Calculated properties

| compound | space group | measured | functional | remark | result |
|---|---|---|---|---|---|
| Cu3SbS4 | I-43m | Cu3SbS4 (I-42m): highest zone-centre phonon 340 cm⁻¹ (nanostructure, micro-Raman) | PET-MAD-S 1.6 (machine-learned potential) | without LO-TO splitting | maximum zone-center phonon frequency (no LO-TO splitting) 415 1/cm |
| BaCo2Ge2O8 | P1 | - | r2SCAN | - | maximum local spin moment 3.000 Bohr magnetons |